DFT results

GaAl5As4Sb2 (space group P1), Zn at the Al position (site 3 of 5), sublattice concentration 1/10 / SevenNet-0 (machine-learned potential) / substitution energy E_sub 0.29 eV
Fe4Ni (space group I4/m) / DFT (PBEsol) / a 6.256 Å / c lattice constant 2.835 Å / ρ_calc 8.444 g/cc / average distance from each atom to its closest neighbor 2.427 Å / minimum nearest-neighbour distance 2.422 Å
MgAl2S2Se2 (space group I4_1md), neutral Al interstitial, relative to the pure elements, supercell of 28 atoms / DFT (PBE) (remark: doubtful: it includes the strain energy of another functional's geometry) / formation energy E_f 3.05 eV
Al3Ga5Te2Se2S4 (space group P1) / r2SCAN meta-GGA (remark: doubtful: it includes the strain energy of another functional's geometry) / formation energy from the elements -0.66 eV atom⁻¹
Al (aluminum) (space group I4/mmm) / DFT-LDA / cell volume per atom 15.7 Å³/atom; vs measured: Al (Fm-3m): volume = 16.60 Å³/atom (diffraction)
MnSe (space group Fm-3m), (001) surface, 7.9 Å film / DFT (PBE) (remark: not the ground state) / near-Fermi-level density of states (DOS, window half-width ≈ 0.2 eV) 0.317 states/eV per atom / spin polarization P close to the Fermi level -27.24 % / maximum spin magnetic moment on a single atom 4.509 Bohr magnetons
ordered Sc0.5Al0.5N (space group P4/mmm), neutral N interstitial, periodic cell with 32 atoms / r2SCAN meta-GGA / calculated widest band gap in the vicinity of the Fermi level 0.404 eV / calculated electronic gap between occupied and empty levels 0.065 eV
Sn2AsPCl2 (space group Pm), isolated sheet, layer number N = 1 / PBEsol+D3(BJ) (remark: doubtful) / electron affinity 4.03 eV
Pt3Au2Cu(100) surface (space group C2/m), d_slab = 17.3 Å / PET-MAD-S 1.6 (machine-learned potential) / surface energy γ 1.64 J/m^2
InGa3Al4N8 (space group Pm), neutral Ga-on-Al antisite (site 1 of 4), 32-atom cell, from the pure elements / PET-OMat-S (machine-learned potential) / formation energy E_f 1.83 eV
HfSnS4 (space group Imma), Sb at the S position (next to 1 Hf and 2 Sn), sublattice concentration 1/16 / PET-OMat-S+D3(BJ) (machine-learned potential) / substitution energy E_sub 1.84 eV
hexagonal close-packed palladium(10-10) surface, d_slab = 9.6 Å / r2SCAN meta-GGA / near-Fermi-level density of states (DOS, window half-width ≈ 0.2 eV) 1.656 states/eV per atom
ordered InAs0.8Sb0.2 (space group I-4m2) / DFT (PBEsol) (remark: without LO-TO splitting) / highest-frequency Γ mode without LO–TO splitting 217 cm⁻¹
fcc gold / DFT (PBE) / near-Fermi-level density of states (DOS, window half-width ≈ 0.4 eV) 0.291 states/eV per atom
ferroelectric LN(11-20) surface, d_slab = 7.7 Å / DFT (PBEsol) / electron affinity 4.53 eV; vs measured: LiNbO3 (R3c): electron affinity = 1.5 eV
NiCuAl(11-20) surface (space group P3m1), d_slab = 6.6 Å / DFT (PBEsol) / near-Fermi-level density of states (DOS, window half-width ≈ 0.2 eV) 0.790 states/eV per atom
chalcopyrite cadmium germanium phosphide(110) surface, d_slab = 4.0 Å / DFT (PBE) / E_vac − E_VBM 5.62 eV
alpha-germanium monotelluride(11-20) surface, d_slab = 10.6 Å / HSEsol / E_vac − E_VBM 5.24 eV
wurtzite cadmium sulphide (space group P6_3mc), In at the Cd position, sublattice concentration 1/18 / r2SCAN meta-GGA / a 4.175 Å / c lattice constant 6.797 Å / mean dopant–neighbour distance over the 4 closest atoms 2.535 Å / change in average atomic volume 1.008 %
NbWS3Se, neutral Nb vacancy in a sheet, 36-atom cell / DFT (PBE) (remark: doubtful) / work function φ 5.84 eV
Pt2AgCu3(010) surface (space group Amm2), d_slab = 3.7 Å / r2SCAN meta-GGA (remark: doubtful: it includes the strain energy of another functional's geometry) / surface energy γ 1.60 J/m^2
FeCoNi2B4 (space group Pm) / RPBE / near-Fermi-level density of states (DOS, window half-width ≈ 0.4 eV) 0.394 states/eV per atom
NbSeSBr2 (space group Cm) / SCAN (remark: doubtful: it includes the strain energy of another functional's geometry) / formation energy from the elements -0.98 eV atom⁻¹
Ge2P2Te (space group P-3m1), isolated sheet, 2 monolayers / PBE+D3(BJ) / work function φ 5.07 eV
PdPtSTe (space group R3m), P at the S position, sublattice concentration 1/7 / PET-MAD-S 1.6 (machine-learned potential) (remark: doubtful: it includes the strain energy of another functional's geometry) / substitution energy E_sub -0.21 eV
NbWMoSi6(100) surface (space group Fmm2), d_slab = 6.8 Å / r2SCAN meta-GGA (remark: doubtful: it includes the strain energy of another functional's geometry) / surface energy γ 2.25 J/m^2
ZrGe2Si3N8 (space group R-3m) / r2SCAN meta-GGA / calculated bandgap 1.27 eV
ordered Ge0.5Si2.5N4 (space group I-4), C at the N position (next to 1 Ge and 2 Si), sublattice concentration 1/16 / DFT-LDA / net spin magnetization integrated over the cell 1 Bohr magnetons / maximum spin magnetic moment on a single atom 0.225 Bohr magnetons
Al2NP (space group R3m), Ge at the P position, doped with 7.69% germanium / r2SCAN meta-GGA (remark: doubtful) / net spin magnetization integrated over the cell 0.969 Bohr magnetons
ordered In0.4Ga0.2Al0.4P(11-20) surface (space group R3m), d_slab = 8.0 Å / r²SCAN0+D4 / calculated direct band gap 3.240 eV
Li4SiO4 (tetralithium orthosilicate) (space group P-1) / r²SCAN+D3(BJ) / calculated widest band gap in the vicinity of the Fermi level 5.414 eV / calculated electronic gap between occupied and empty levels 5.414 eV
pyrite-type palladium diarsenide(001) surface, d_slab = 6.1 Å / r2SCAN meta-GGA / E_vac − E_VBM 5.06 eV